Relaxed structures from a DFT study of N on Se's site in Sb2Se3 (Pnma)

They can include metastable forms and reference structures, such as a clean host or a free molecule. Learned potentials proposed many of the starting structures, and made any amorphous part.

A periodic cell (NSb48Se71, charge +5), relaxed in r2SCAN+rVV10:
120
Lattice="0 11.9659 11.609 0 11.9659 -11.609 -12.0115 0 11.609" pbc="T T T"
Se -0.68 11.191 -7.11
Se -0.662 14.751 -7.116
Se -4.365 10.993 -6.444
Sb -1.675 9.104 -5.334
Sb -0.769 12.965 -4.889
Sb -6.254 10.999 -3.878
Se -2.333 14.74 -3.651
Se -2.482 7.03 -3.556
Se -2.328 11.192 -3.639
Se -8.481 11.036 -2.364
Sb -0.309 3.007 -2.087
Sb -0.289 7.036 -2.08
Sb -0.283 18.894 -2.104
Sb -0.193 11.03 -1.696
Sb -0.186 14.897 -1.691
Se -5.322 9.01 -1.535
Se -5.299 12.977 -1.475
Se -5.321 16.939 -1.529
Se -1.464 5.025 -0.664
Se -1.515 9.044 -0.683
Se -1.516 16.889 -0.705
Se -1.459 20.91 -0.669
Sb -7.759 9.037 -0.623
Sb -7.709 12.973 -0.496
Se -1.56 12.967 -0.492
Sb -4.273 10.963 0.423
Sb -4.275 15.006 0.422
Sb -4.198 7.007 0.517
Se -10.42 10.982 0.512
Sb -4.199 18.963 0.519
Se -6.685 6.973 1.393
Se -6.64 10.982 1.519
Se -6.643 14.972 1.516
Sb -11.669 12.969 1.727
Se -3.485 5.004 2.249
Se -3.488 20.963 2.247
Se -3.534 8.938 2.281
Se -3.525 12.976 2.282
Se -3.528 17.02 2.275
Se -9.414 12.967 3.402
Se -9.527 9.064 3.51
Sb -5.821 12.978 3.51
Se -9.519 16.875 3.507
Sb -5.638 4.973 3.921
Sb -5.641 20.989 3.932
Sb -5.729 8.95 3.962
Sb -5.72 17.008 3.962
Se -0.617 6.918 4.302
Se -0.608 10.959 4.268
Se -0.613 14.983 4.267
Se -0.624 19.018 4.312
Sb -10.144 14.963 5.148
Se -4.369 3 5.163
Se -4.425 6.964 5.217
Sb -10.158 10.966 5.157
Se -4.602 11.014 5.174
Se -4.596 14.936 5.172
Se -4.422 18.995 5.215
Sb -10.286 7.041 5.428
Sb -10.286 18.899 5.431
Sb -1.727 8.894 6.2
Sb -1.731 17.041 6.205
Sb -1.674 4.862 6.265
Sb -1.734 12.97 6.251
Se -7.457 1.01 6.353
Se -7.478 4.963 6.402
Se -7.459 9.004 6.445
Se -7.449 16.95 6.438
Se -7.47 20.987 6.399
N -7.126 12.97 6.984
Se -11.357 5.037 7.275
Se -11.284 9.036 7.291
Se -11.288 16.903 7.294
Sb -6.256 2.982 7.73
Sb -6.139 11.037 7.684
Se -8.737 12.976 7.742
Sb -6.134 14.906 7.677
Sb -6.275 6.965 7.778
Sb -6.272 18.976 7.789
Se -2.485 6.94 8.044
Se -2.513 10.943 8.017
Se -2.517 14.99 8.022
Se -8.513 14.926 9.239
Se -8.478 2.949 9.252
Se -8.499 6.951 9.306
Se -8.5 11.016 9.266
Se -8.502 18.999 9.304
Sb -0.309 10.961 9.52
Se -5.312 9.023 9.964
Se -5.319 16.921 9.956
Se -5.286 12.978 10.139
Se -1.467 12.969 10.928
Sb -7.756 4.946 10.996
Sb -7.563 8.828 11.189
Sb -7.561 17.114 11.199
Sb -7.578 12.967 11.362
Sb -4.171 11.007 12.029
Sb -4.173 14.953 12.035
Se -10.421 2.988 12.119
Se -10.437 6.938 12.276
Se -10.477 10.944 12.274
Se -10.479 14.998 12.27
Se -10.441 19.001 12.272
Se -6.682 7.013 13.008
Se -6.609 10.97 13.041
Se -6.608 14.988 13.049
Sb -11.739 4.956 13.369
Sb -11.748 20.985 13.356
Sb -11.658 8.934 13.699
Sb -11.66 12.97 13.674
Sb -11.665 17.011 13.692
Se -3.434 12.979 13.821
Se -9.437 12.972 15.138
Se -9.458 8.958 15.165
Se -9.463 16.986 15.157
Sb -5.607 12.979 15.487
Sb -10.226 10.955 16.922
Sb -10.232 14.993 16.921
Se -11.352 8.94 18.882
Se -11.373 12.971 18.906

A periodic cell (NSb48Se71, charge +4, atomic moments summing to 0.6 μB), relaxed in r2SCAN+rVV10:
120
Lattice="0 11.9659 11.609 0 11.9659 -11.609 -12.0115 0 11.609" pbc="T T T"
Sb -0.052 12.964 -10.178
Se -0.483 11.007 -7.298
Se -0.517 14.906 -7.312
Sb -1.695 8.994 -5.422
Sb -1.687 12.951 -5.374
Sb -6.327 11.011 -3.862
Se -2.467 7.039 -3.595
Se -2.492 10.955 -3.599
Se -2.481 14.962 -3.604
Se -8.515 11.031 -2.301
Sb -0.33 3.077 -2.215
Sb -0.342 10.965 -1.994
Sb -0.331 14.944 -1.998
Sb -0.335 6.979 -1.936
Sb -0.317 18.933 -1.923
Se -5.358 9.054 -1.481
Se -5.34 16.919 -1.497
Se -5.308 12.977 -1.443
Se -1.494 4.978 -0.67
Se -1.529 12.965 -0.671
Se -1.482 20.929 -0.669
Sb -7.788 8.973 -0.568
Se -1.538 8.979 -0.615
Se -1.525 16.935 -0.617
Sb -7.739 12.99 -0.477
Sb -4.243 11.008 0.428
Sb -4.236 14.983 0.376
Sb -4.194 7.073 0.513
Sb -4.169 18.921 0.53
Se -10.425 11.049 0.715
Se -6.665 6.918 1.352
Se -6.583 11.081 1.637
Se -6.561 14.916 1.583
Se -3.461 5.002 2.244
Se -3.303 12.981 2.152
Se -3.498 8.937 2.276
Se -3.488 17.032 2.266
Se -3.453 20.974 2.254
Sb -5.563 12.998 3.545
Se -9.441 8.939 3.576
Se -8.847 12.83 3.598
Se -9.433 16.966 3.551
Sb -5.647 4.976 3.801
Sb -5.644 20.988 3.816
Sb -5.702 8.998 3.894
Sb -5.693 16.972 3.892
Se -0.598 6.983 4.26
Se -0.662 10.964 4.258
Se -0.668 14.958 4.263
Se -0.606 18.924 4.278
N -7.42 13.112 4.562
Se -4.444 2.977 5.132
Se -4.559 11.032 5.1
Se -4.526 14.945 5.082
Se -4.441 22.984 5.133
Sb -10.2 6.909 5.241
Se -4.461 6.95 5.183
Sb -10.187 18.994 5.217
Se -4.461 19.005 5.191
Sb -10.237 10.819 5.543
Sb -10.265 15.083 5.52
Sb -1.753 12.957 6.099
Sb -1.694 4.941 6.167
Sb -1.739 8.9 6.204
Sb -1.746 16.995 6.212
Se -7.531 1.011 6.369
Se -7.54 4.904 6.377
Se -7.541 21.051 6.376
Se -7.465 8.89 6.47
Se -7.454 17.07 6.469
Se -11.282 16.937 7.221
Se -11.395 4.963 7.31
Se -11.297 8.961 7.256
Se -11.329 12.958 7.341
Sb -6.322 2.974 7.743
Sb -6.29 6.856 7.704
Sb -6.291 19.102 7.711
Se -2.439 6.896 8.008
Se -2.539 10.952 7.978
Se -2.55 14.953 7.991
Sb -6.325 10.778 8.058
Sb -6.312 15.173 8.053
Se -8.514 2.957 9.31
Se -8.506 6.912 9.304
Se -8.603 11.035 9.277
Se -8.591 14.922 9.272
Se -8.514 19.038 9.303
Sb -0.324 10.86 9.383
Se -5.421 9.045 9.892
Se -5.425 16.914 9.889
Se -5.382 12.979 10.097
Se -1.561 12.95 10.821
Sb -7.764 5.012 11.053
Sb -7.768 8.931 11.159
Sb -7.778 12.974 11.151
Sb -7.768 17.012 11.164
Sb -4.258 11.022 12.065
Sb -4.255 14.956 12.069
Se -10.467 6.958 12.214
Se -10.464 10.971 12.188
Se -10.457 14.957 12.189
Se -10.461 18.96 12.231
Se -10.424 2.902 12.309
Se -6.653 7.073 12.951
Se -6.677 10.957 13.022
Se -6.677 15.001 13.021
Sb -11.667 8.973 13.517
Sb -11.67 16.949 13.517
Sb -11.625 4.939 13.609
Sb -11.639 12.965 13.555
Sb -11.629 20.988 13.632
Se -3.537 12.985 13.831
Se -9.463 9.019 15.079
Se -9.469 12.961 15.119
Se -9.471 16.898 15.09
Sb -5.735 12.984 15.492
Sb -10.286 10.978 16.907
Sb -10.289 14.933 16.908
Se -11.384 8.98 18.909
Se -11.423 12.95 18.859

A periodic cell (NSb24Se35, charge +1), relaxed in r2SCAN+rVV10 with forces of up to 0.37 eV/Å left:
60
Lattice="0 0 -11.609 0 -11.9659 0 -12.0115 0 0" pbc="T T T"
Sb -4.224 -5.057 -11.167
Sb -4.251 -8.914 -11.135
Sb -4.203 -1.095 -11.147
Se -10.364 -1.006 -11.055
Se -10.464 -8.954 -10.99
Se -10.463 -4.998 -10.991
Se -6.72 -4.956 -10.202
Se -6.657 -8.982 -10.075
Se -6.613 -1.038 -10.128
Sb -11.539 -10.99 -9.667
Sb -11.593 -2.965 -9.656
Sb -11.684 -6.974 -9.613
Se -3.477 -11.006 -9.322
Se -3.582 -6.968 -9.278
Se -3.48 -2.999 -9.297
Sb -5.75 -10.924 -8.08
Se -9.413 -10.956 -8.021
Se -9.518 -6.974 -8.049
Se -9.467 -2.959 -8.041
Sb -5.697 -2.999 -7.764
Sb -5.805 -7 -7.6
Se -0.627 -8.958 -7.323
Se -0.613 -4.939 -7.314
Se -0.6 -0.956 -7.295
Se -4.682 -9.061 -6.425
Se -4.493 -4.984 -6.399
Se -4.622 -0.94 -6.414
Sb -10.272 -8.95 -6.246
Sb -10.238 -4.995 -6.242
Sb -10.247 -0.994 -6.229
Sb -1.774 -10.905 -5.394
Sb -1.751 -6.909 -5.402
Sb -1.717 -2.939 -5.396
Se -7.555 -7.064 -5.171
Se -7.527 -3.052 -5.158
Se -11.383 -6.954 -4.352
Se -11.435 -10.926 -4.305
Se -11.363 -2.968 -4.316
N -7.371 -11.422 -4.215
Sb -6.062 -1.115 -4.01
Sb -6.352 -5.111 -3.913
Sb -6.487 -9.521 -3.718
Se -2.562 -8.923 -3.593
Se -2.496 -4.942 -3.584
Se -2.511 -0.954 -3.578
Se -8.475 -0.297 -2.896
Se -8.51 -5.042 -2.252
Se -8.597 -8.973 -2.237
Sb -0.416 -8.92 -2.001
Sb -0.358 -4.935 -1.985
Sb -0.362 -0.921 -2.006
Se -5.26 -3.048 -1.463
Se -5.346 -10.936 -1.448
Se -5.314 -7.015 -1.444
Se -1.541 -10.905 -0.611
Se -1.567 -6.901 -0.614
Se -1.522 -2.927 -0.625
Sb -7.771 -10.996 -0.489
Sb -7.759 -7.001 -0.509
Sb -7.596 -3.16 -0.381

A periodic cell (NSb24Se35, charge +5), relaxed in HSE06:
60
Lattice="0 0 -11.609 0 -11.9659 0 -12.0115 0 0" pbc="T T T"
Sb -4.32 -0.981 -11.254
Sb -4.311 -8.929 -11.231
Sb -4.273 -4.952 -11.052
Se -10.564 -8.998 -10.985
Se -10.534 -1.048 -10.992
Se -10.513 -5.014 -10.815
Se -6.825 -4.991 -10.316
Se -6.703 -8.932 -10.176
Se -6.705 -1.002 -10.189
Sb -11.706 -10.998 -9.646
Sb -11.753 -6.992 -9.563
Sb -11.745 -3.031 -9.582
Se -3.609 -10.943 -9.411
Se -3.663 -6.926 -9.369
Se -3.691 -3.001 -9.377
Se -9.504 -10.999 -8.115
Sb -5.792 -10.929 -8.012
Se -9.589 -7.101 -8.007
Se -9.594 -2.924 -8.013
Sb -5.817 -6.892 -7.637
Sb -5.844 -2.992 -7.607
Se -0.656 -4.998 -7.286
Se -0.728 -9.091 -7.228
Se -0.724 -0.88 -7.171
Se -4.657 -8.974 -6.49
Se -4.689 -0.908 -6.467
Sb -10.31 -9.008 -6.424
Se -4.527 -4.929 -6.414
Sb -10.293 -1.047 -6.381
Sb -10.43 -5.016 -6.021
Sb -2.255 -10.967 -5.559
Sb -1.781 -7 -5.352
Sb -1.785 -2.942 -5.352
Se -7.522 -7.058 -5.184
Se -7.526 -2.951 -5.164
N -7.2 -10.998 -4.618
Se -11.417 -6.984 -4.33
Se -11.41 -3.019 -4.345
Se -8.804 -10.967 -3.9
Sb -6.228 -9.057 -3.914
Sb -6.377 -5.009 -3.866
Sb -6.251 -0.937 -3.878
Se -2.359 -9.111 -3.661
Se -2.346 -0.857 -3.655
Se -2.53 -4.995 -3.57
Se -8.603 -9.058 -2.43
Se -8.579 -0.923 -2.368
Se -8.569 -4.985 -2.31
Sb -0.376 -4.997 -2.114
Sb -0.256 -9.025 -1.735
Se -5.415 -7.05 -1.691
Se -5.388 -2.928 -1.659
Sb -0.237 -0.938 -1.724
Se -5.393 -10.951 -1.449
Se -1.526 -7.033 -0.68
Se -1.531 -2.926 -0.711
Se -1.594 -10.957 -0.533
Sb -7.67 -6.857 -0.527
Sb -7.663 -3.108 -0.539
Sb -7.668 -10.969 -0.23

A periodic cell (NSb24Se35, charge +4, net moment 1 μB), relaxed in HSE06:
60
Lattice="0 0 -11.609 0 -11.9659 0 -12.0115 0 0" pbc="T T T"
Sb -4.303 -8.953 -11.139
Sb -4.323 -0.898 -11.071
Se -10.47 -9.086 -10.869
Se -10.497 -5.042 -10.872
Sb -4.11 -4.94 -10.937
Se -10.466 -0.993 -10.909
Se -6.65 -4.95 -10.348
Sb -0.025 -11.024 -10.149
Se -6.629 -8.97 -10.025
Se -6.655 -0.861 -9.91
Sb -11.683 -7.064 -9.561
Sb -11.661 -2.994 -9.567
Se -3.409 -10.926 -9.44
Se -3.516 -6.912 -9.279
Se -3.504 -3.001 -9.257
Se -8.897 -11.124 -7.96
Se -9.524 -7.059 -7.986
Se -9.508 -2.997 -7.98
Sb -5.63 -10.919 -7.939
Sb -5.689 -6.96 -7.669
Sb -5.695 -2.919 -7.669
Se -0.609 -5.004 -7.272
Se -0.607 -9.035 -7.236
Se -0.547 -0.961 -7.23
N -7.504 -10.762 -7.025
Se -4.532 -8.983 -6.493
Se -4.583 -0.882 -6.465
Sb -10.209 -5.039 -6.358
Se -4.517 -4.934 -6.335
Sb -10.371 -8.886 -6.039
Sb -10.323 -1.185 -6.018
Sb -1.737 -10.99 -5.415
Sb -1.747 -6.974 -5.398
Sb -1.731 -3.03 -5.381
Se -7.521 -7 -5.083
Se -7.49 -2.976 -5.077
Se -11.362 -7.029 -4.341
Se -11.37 -3.019 -4.292
Se -11.456 -10.992 -4.225
Sb -6.317 -4.992 -3.904
Se -2.526 -8.959 -3.588
Se -2.371 -5.005 -3.574
Se -2.526 -1.048 -3.588
Sb -6.376 -8.799 -3.478
Sb -6.361 -1.162 -3.466
Se -8.571 -4.977 -2.256
Se -8.625 -9.035 -2.217
Se -8.619 -0.89 -2.227
Sb -0.385 -8.906 -2.107
Sb -0.371 -1.097 -2.121
Sb -0.341 -4.995 -1.796
Se -5.485 -7.076 -1.642
Se -5.494 -2.855 -1.618
Se -5.389 -10.945 -1.35
Se -1.566 -10.965 -0.749
Se -1.541 -6.977 -0.592
Se -1.519 -2.995 -0.587
Sb -7.838 -6.884 -0.469
Sb -7.864 -3.064 -0.513
Sb -7.797 -10.926 -0.35

A periodic cell (NSb24Se35, charge +3), relaxed in HSE06:
60
Lattice="0 0 -11.609 0 -11.9659 0 -12.0115 0 0" pbc="T T T"
Sb -4.233 -9.112 -11.19
Sb -4.303 -1.188 -11.182
Sb -4.296 -5.146 -11.102
Se -10.432 -8.965 -10.964
Se -10.454 -4.961 -10.971
Se -10.455 -0.991 -10.997
Se -6.879 -5.155 -10.288
Se -6.713 -9.125 -10.206
Se -6.623 -1.096 -9.968
Sb -11.55 -10.948 -9.608
Sb -11.562 -6.973 -9.581
Sb -11.598 -2.953 -9.613
Se -3.566 -11.011 -9.314
Se -3.756 -7.096 -9.309
Se -3.656 -3.251 -9.31
Sb -5.815 -11.103 -8.07
Se -9.522 -2.931 -7.966
Se -9.47 -10.929 -7.945
Se -9.504 -6.936 -7.934
Sb -5.791 -3.141 -7.675
Sb -5.842 -7.026 -7.523
Se -0.636 -8.918 -7.261
Se -0.662 -0.932 -7.264
Se -0.622 -4.925 -7.228
Se -4.512 -1.074 -6.555
Se -4.606 -9.043 -6.422
Se -4.536 -5.073 -6.349
Sb -10.328 -8.915 -6.157
Sb -10.287 -4.915 -6.178
Sb -10.336 -0.93 -6.209
Sb -1.793 -10.862 -5.4
Sb -1.696 -2.928 -5.365
Sb -1.723 -6.872 -5.348
Se -7.457 -2.949 -5.05
Se -7.491 -7.099 -5.022
N -6.803 -11.128 -4.672
Se -11.501 -10.909 -4.318
Se -11.402 -6.936 -4.267
Se -11.392 -2.93 -4.263
Sb -5.785 -0.935 -4.154
Sb -6.029 -9.19 -4.034
Sb -6.282 -5.011 -3.835
Se -8.364 -11.426 -3.719
Se -2.558 -8.907 -3.574
Se -2.53 -4.92 -3.564
Se -2.55 -0.916 -3.594
Se -8.494 -9.425 -2.394
Se -8.496 -5.023 -2.257
Sb -0.445 -4.92 -1.959
Sb -0.47 -8.901 -1.945
Sb -0.496 -0.92 -1.903
Se -5.338 -7.141 -1.601
Se -5.288 -11.138 -1.361
Se -5.398 -3.038 -1.391
Sb -7.656 -7.003 -0.605
Se -1.569 -6.894 -0.558
Se -1.6 -2.929 -0.575
Se -1.593 -10.871 -0.531
Sb -7.743 -3.263 -0.361
Sb -7.614 -11 -0.275

A periodic cell (NSb24Se35, charge +2, net moment 1 μB), relaxed in HSE06 with forces of up to 0.26 eV/Å left:
60
Lattice="0 0 -11.609 0 -11.9659 0 -12.0115 0 0" pbc="T T T"
Sb -4.322 -1.025 -11.251
Sb -4.31 -8.906 -11.222
Sb -4.336 -4.969 -11.239
Se -10.545 -5.029 -10.889
Se -10.489 -0.978 -10.889
Se -10.456 -9.101 -10.801
Se -6.702 -4.981 -10.207
Sb -0.049 -11.016 -10.126
Se -6.632 -8.975 -10.124
Se -6.64 -0.985 -10.141
Sb -11.71 -7.055 -9.554
Sb -11.715 -2.997 -9.593
Se -3.371 -10.96 -9.52
Se -3.53 -6.959 -9.415
Se -3.531 -2.989 -9.435
Sb -5.531 -10.947 -8.017
Se -9.539 -7.034 -8.008
Se -9.548 -2.974 -8.029
Sb -5.649 -6.968 -7.822
Sb -5.64 -2.954 -7.828
Se -0.613 -4.988 -7.297
Se -0.572 -9.014 -7.219
Se -0.57 -0.945 -7.23
Se -7.916 -10.956 -6.474
Se -4.572 -8.997 -6.457
Se -4.569 -0.932 -6.452
Sb -10.198 -4.997 -6.391
Se -4.523 -4.955 -6.445
Sb -10.341 -8.762 -5.965
Sb -10.331 -1.223 -6.004
Sb -1.723 -10.95 -5.429
Sb -1.779 -6.934 -5.411
Sb -1.781 -2.964 -5.408
Se -7.592 -7.076 -5.218
Se -7.599 -2.958 -5.205
N -7.216 -10.994 -4.79
Se -11.4 -6.931 -4.328
Se -11.395 -3.016 -4.334
Se -11.443 -10.964 -4.221
Sb -6.462 -9.179 -3.913
Sb -6.493 -5.016 -3.871
Sb -6.462 -0.844 -3.927
Se -2.493 -8.937 -3.593
Se -2.402 -4.967 -3.597
Se -2.492 -1.017 -3.589
Se -8.589 -9.021 -2.304
Se -8.585 -0.957 -2.296
Se -8.6 -4.995 -2.249
Sb -0.338 -8.886 -2.128
Sb -0.319 -1.051 -2.129
Sb -0.367 -4.97 -1.816
Se -5.413 -6.976 -1.552
Se -5.414 -10.961 -1.548
Se -5.412 -2.993 -1.545
Se -1.509 -10.947 -0.771
Se -1.544 -6.968 -0.621
Se -1.526 -2.958 -0.61
Sb -7.788 -10.986 -0.538
Sb -7.761 -6.986 -0.522
Sb -7.753 -3.018 -0.497

A periodic cell (NSb24Se35, charge +1), relaxed in HSE06:
60
Lattice="0 0 -11.609 0 -11.9659 0 -12.0115 0 0" pbc="T T T"
Sb -4.266 -5.015 -11.21
Sb -4.245 -1.096 -11.168
Sb -4.445 -8.842 -11.058
Se -10.52 -9.051 -10.979
Se -10.473 -5.077 -11.005
Se -10.491 -1.073 -11.002
Se -6.648 -1.057 -10.227
Se -6.791 -9.024 -10.088
Se -6.65 -4.925 -10.133
Sb -11.64 -11.062 -9.589
Sb -11.648 -7.047 -9.633
Sb -11.579 -3.073 -9.632
Se -3.472 -3.058 -9.434
Se -3.603 -6.936 -9.35
Se -3.443 -11.429 -9.095
Sb -5.744 -3.063 -8.119
Se -9.51 -11.045 -8.033
Se -9.54 -7.035 -8.035
Se -9.489 -3.059 -8.022
Sb -5.797 -6.942 -7.713
Se -0.608 -9.019 -7.317
Se -0.606 -5.031 -7.27
Se -0.588 -1.047 -7.293
Se -4.287 -0.531 -7.162
Sb -6.252 -10.738 -6.792
Se -4.551 -4.933 -6.564
Se -4.471 -8.86 -6.502
Sb -10.291 -9.018 -6.255
Sb -10.257 -5.085 -6.216
Sb -10.267 -1.099 -6.225
Sb -1.73 -7.001 -5.382
Sb -1.699 -3.053 -5.39
Sb -1.675 -10.999 -5.343
Se -7.493 -7.074 -5.222
Se -7.407 -2.894 -5.243
N -6.592 -10.974 -4.784
Se -11.385 -7.045 -4.351
Se -11.351 -11.018 -4.285
Se -11.38 -3.033 -4.319
Sb -6.367 -4.97 -4.024
Sb -6.199 -9.205 -3.747
Sb -6.261 -0.793 -3.692
Se -2.508 -9.002 -3.591
Se -2.492 -5.026 -3.616
Se -2.537 -1.031 -3.623
Se -8.488 -9.068 -2.334
Se -8.411 -5.089 -2.301
Se -8.488 -0.942 -2.34
Sb -0.434 -9.001 -1.951
Sb -0.385 -5.011 -1.994
Sb -0.447 -0.994 -1.98
Se -5.411 -10.964 -1.477
Se -5.333 -3.044 -1.54
Se -5.315 -7.104 -1.334
Se -1.559 -3.026 -0.664
Se -1.61 -10.979 -0.622
Se -1.575 -6.971 -0.635
Sb -7.814 -7.137 -0.545
Sb -7.695 -3.022 -0.511
Sb -7.787 -11.025 -0.44

A periodic cell (NSb24Se35, charge -1), relaxed in HSE06 with forces of up to 0.13 eV/Å left:
60
Lattice="0 0 -11.609 0 -11.9659 0 -12.0115 0 0" pbc="T T T"
Sb -4.387 -4.988 -11.356
Sb -4.254 -0.918 -11.058
Sb -4.272 -9.048 -11.044
Se -10.485 -8.995 -10.942
Se -10.496 -5.019 -10.946
Se -10.482 -1.04 -10.944
Se -6.706 -8.946 -10.211
Se -6.713 -4.987 -10.247
Se -6.696 -1.057 -10.236
Sb -11.635 -10.998 -9.604
Sb -11.668 -7.007 -9.61
Sb -11.66 -3.022 -9.608
Se -3.531 -6.975 -9.417
Se -3.52 -2.998 -9.427
Se -3.705 -10.981 -9.303
Se -9.508 -10.98 -8.007
Se -9.548 -6.988 -8.024
Se -9.539 -3.009 -8.022
Sb -5.646 -6.965 -7.82
Sb -5.621 -2.953 -7.82
Se -0.624 -8.973 -7.268
Se -0.618 -4.983 -7.253
Se -0.615 -0.993 -7.262
Sb -6.035 -10.952 -6.904
Se -4.493 -4.957 -6.494
Se -4.401 -1.005 -6.454
Se -4.429 -8.907 -6.45
Sb -10.277 -8.952 -6.235
Sb -10.258 -5.006 -6.206
Sb -10.265 -1.052 -6.235
Sb -1.731 -6.947 -5.355
Sb -1.713 -2.98 -5.354
Sb -1.698 -10.945 -5.338
Se -7.533 -7.118 -5.252
Se -7.532 -2.912 -5.243
N -6.748 -10.984 -4.928
Se -11.371 -10.965 -4.283
Se -11.376 -6.974 -4.338
Se -11.364 -2.995 -4.327
Sb -6.34 -9.205 -3.879
Sb -6.516 -5.01 -3.852
Sb -6.338 -0.801 -3.883
Se -2.465 -8.951 -3.559
Se -2.477 -4.969 -3.57
Se -2.464 -0.984 -3.561
Se -8.525 -9.088 -2.362
Se -8.526 -0.917 -2.363
Se -8.622 -5.007 -2.316
Sb -0.343 -8.939 -1.985
Sb -0.353 -4.954 -1.958
Sb -0.339 -0.96 -1.993
Se -5.401 -6.952 -1.579
Se -5.394 -3.043 -1.601
Se -5.392 -10.978 -1.503
Se -1.523 -2.957 -0.651
Se -1.483 -10.928 -0.644
Se -1.532 -6.936 -0.649
Sb -7.756 -11 -0.498
Sb -7.734 -7.057 -0.532
Sb -7.723 -2.965 -0.53

A periodic cell (NSb24Se35, charge +5), relaxed in DD-RSH-CAM:
60
Lattice="0 0 -11.609 0 -11.9659 0 -12.0115 0 0" pbc="T T T"
Sb -4.314 -0.985 -11.253
Sb -4.304 -8.925 -11.23
Sb -4.274 -4.951 -11.058
Se -10.558 -8.997 -10.985
Se -10.525 -1.052 -10.994
Se -10.511 -5.015 -10.823
Se -6.828 -4.992 -10.311
Se -6.704 -8.929 -10.176
Se -6.707 -1.006 -10.188
Sb -11.71 -11 -9.644
Sb -11.765 -6.99 -9.564
Sb -11.759 -3.032 -9.586
Se -3.599 -10.943 -9.408
Se -3.653 -6.925 -9.368
Se -3.68 -3.001 -9.377
Se -9.496 -10.998 -8.111
Sb -5.802 -10.928 -8.028
Se -9.582 -7.091 -8.011
Se -9.591 -2.934 -8.018
Sb -5.821 -6.895 -7.639
Sb -5.848 -2.985 -7.607
Se -0.658 -4.998 -7.286
Se -0.724 -9.084 -7.237
Se -0.72 -0.884 -7.179
Se -4.659 -8.981 -6.48
Se -4.695 -0.896 -6.453
Sb -10.303 -8.999 -6.418
Se -4.533 -4.926 -6.403
Sb -10.286 -1.054 -6.375
Sb -10.413 -5.017 -6.037
Sb -2.265 -10.969 -5.559
Sb -1.785 -7.004 -5.349
Sb -1.791 -2.94 -5.349
Se -7.525 -7.069 -5.19
Se -7.529 -2.947 -5.17
N -7.195 -11 -4.62
Se -11.415 -6.987 -4.328
Se -11.408 -3.018 -4.343
Se -8.8 -10.965 -3.919
Sb -6.224 -9.068 -3.912
Sb -6.377 -5.011 -3.864
Sb -6.252 -0.927 -3.873
Se -2.371 -9.113 -3.653
Se -2.532 -4.995 -3.565
Se -2.357 -0.857 -3.645
Se -8.611 -9.058 -2.425
Se -8.589 -0.924 -2.36
Se -8.581 -4.985 -2.308
Sb -0.364 -4.996 -2.115
Sb -0.251 -9.023 -1.733
Se -5.406 -7.047 -1.698
Se -5.38 -2.934 -1.662
Sb -0.231 -0.939 -1.722
Se -5.393 -10.951 -1.455
Se -1.525 -7.029 -0.666
Se -1.531 -2.928 -0.702
Se -1.593 -10.955 -0.522
Sb -7.672 -6.864 -0.535
Sb -7.667 -3.1 -0.543
Sb -7.685 -10.97 -0.246

A periodic cell (NSb24Se35, charge +4, net moment 1 μB), relaxed in DD-RSH-CAM with forces of up to 0.34 eV/Å left:
60
Lattice="0 0 -11.609 0 -11.9659 0 -12.0115 0 0" pbc="T T T"
Sb -4.284 -8.948 -11.14
Sb -4.307 -0.901 -11.072
Se -10.47 -9.086 -10.883
Se -10.503 -5.043 -10.889
Sb -4.109 -4.94 -10.937
Se -10.461 -0.993 -10.918
Se -6.656 -4.949 -10.343
Sb -0.025 -11.025 -10.142
Se -6.624 -8.968 -10.023
Se -6.653 -0.868 -9.913
Sb -11.695 -7.063 -9.566
Sb -11.669 -2.996 -9.567
Se -3.39 -10.926 -9.43
Se -3.52 -6.923 -9.271
Se -3.505 -2.991 -9.25
Sb -5.628 -10.916 -7.964
Se -9.522 -7.06 -7.994
Se -9.498 -3.001 -7.988
Se -8.912 -11.131 -7.946
Sb -5.713 -6.952 -7.659
Sb -5.716 -2.918 -7.661
Se -0.617 -9.038 -7.251
Se -0.617 -5.004 -7.276
Se -0.544 -0.956 -7.237
N -7.504 -10.76 -7.014
Se -4.543 -8.983 -6.489
Se -4.598 -0.871 -6.457
Sb -10.209 -5.039 -6.348
Se -4.516 -4.93 -6.325
Sb -10.363 -8.891 -6.061
Sb -10.305 -1.192 -6.034
Sb -1.746 -10.988 -5.407
Sb -1.748 -6.976 -5.394
Sb -1.727 -3.026 -5.377
Se -7.525 -7 -5.096
Se -7.485 -2.972 -5.092
Se -11.358 -7.03 -4.342
Se -11.366 -3.027 -4.281
Se -11.449 -10.994 -4.223
Sb -6.312 -4.993 -3.901
Se -2.539 -8.961 -3.582
Se -2.373 -5.004 -3.572
Se -2.542 -1.043 -3.585
Sb -6.369 -8.8 -3.479
Sb -6.347 -1.161 -3.466
Se -8.565 -4.976 -2.267
Se -8.631 -9.025 -2.212
Se -8.621 -0.897 -2.226
Sb -0.38 -8.918 -2.111
Sb -0.368 -1.089 -2.127
Sb -0.332 -4.994 -1.795
Se -5.479 -7.07 -1.642
Se -5.483 -2.868 -1.618
Se -5.394 -10.943 -1.365
Se -1.574 -10.964 -0.741
Se -1.54 -6.978 -0.578
Se -1.515 -2.994 -0.57
Sb -7.839 -6.884 -0.466
Sb -7.86 -3.064 -0.507
Sb -7.8 -10.931 -0.343
